AlBaGeH [P3m1], -2.25% strain along [0001], no Poisson relaxation
functional: r2SCAN
calculated electronic band gap: 0.99 eV

ordered AlAs0.5Sb0.5 [P3m1], (0001) biaxial strain, ε = -1%
functional: GW (G0W0@PBE)
calculated electronic band gap: 0.94 eV

MoCoAl4 [R-3m]
functional: PBEsol
calculated electronic band gap: 0.00 eV

LiBrF [I4/mmm]
functional: B3LYP
calculated electronic band gap: 1.92 eV

ordered Zr0.5Ti0.5O2 [I-4m2], (001) in-plane biaxial strain of +2%, no out-of-plane cell relaxation
functional: GW (G0W0@PBEsol)
calculated electronic band gap: 3.81 eV
measured: unstrained Zr0.5Ti0.5O2 (alloy, Pbcn): band gap 3.65 eV (diffuse reflectance at room temperature)

ordered BeTe0.25Se0.75 [P-43m]
functional: HSE06@PBE
calculated electronic band gap: 2.82 eV

CuPbK2Cl6 [Fm-3m]
functional: PBE
calculated electronic band gap: 0.00 eV

HfSSe [P2/m]
functional: HSE06@PBE
calculated electronic band gap: 1.20 eV

Cd2Sn2SSe3 [R3m]
functional: mBJ
calculated electronic band gap: 0.44 eV

Ge2Si [P-3m1]
functional: HSE06
calculated electronic band gap: 0.93 eV

manganese(II) oxide (MnO) [R-3m], (0001) biaxial strain, ε = -0.5%
functional: WC
calculated electronic band gap: 1.01 eV
measured: unstrained MnO (Fm-3m): band gap 3.6 eV (298 K)

ordered HgSe0.5Te0.5 [P-4m2], +1.8% shear deformation between [110] and [001]
functional: PBE
calculated electronic band gap: 0.00 eV